Simulation summary

Task: estimate the hybrid DFT (HSE06) result for Cr1 Rb1 Se2 (R3m).
Answer: calculated energy gap 1.64 eV

Task: estimate the DFT (PBEsol) result for Ag1 Ba1 Ga1 Zn2 (Imm2) (at a pressure of 1 GPa).
Answer: calculated energy gap 0.00 eV

Task: estimate the optPBE-vdW result for Au5Ag (P4/mmm).
Answer: calculated energy gap 0.00 eV

Task: estimate the r2SCAN+SOC result for Ag1 Br2 Cl4 Fr2 Sc1 (I4/mmm).
Answer: calculated energy gap 3.36 eV

Task: estimate the hybrid DFT (HSE06) result for CaZnO2 (R-3m) (on the lattice of SrZnO2).
Answer: calculated energy gap 3.53 eV

Task: estimate the hybrid DFT (HSE06) result for Al1 Si2 Y2 (Immm) ((001)-plane biaxial strain: +1%, cell clamped out of plane).
Answer: calculated energy gap 0.00 eV

Task: estimate the N12 result for Ag8 Au2 In1 Sn1 (Cm).
Answer: calculated energy gap 0.00 eV

Task: estimate the hybrid DFT (HSE06) result for Al1 B1 Ga2 N3 Sb1 (Pm) (at the lattice parameters of Ga2BAlN3As).
Answer: calculated energy gap 0.00 eV

In the lab, HgTe (F-43m) shows a band gap of 0.0 eV (300 K).
Q: What does r2SCANh give for HgTe (F-43m)?
A: The calculated energy gap is 0.20 eV.

Q: What does rVV10 give for PI3 (P-1)?
A: The calculated energy gap is 1.40 eV.

Task: estimate the DFT (r2SCAN) result for N1 P3 Pt2 (P2_1).
Answer: calculated energy gap 0.37 eV

Experimentally, unstrained Hf1 S3 (P21/m) has a band gap of 1.95 eV.
Q: What does r2SCAN+rVV10 give for Hf1 S3 (P2_1/m) (uniaxial [010] strain of -4.5%)?
A: The calculated energy gap is 0.89 eV.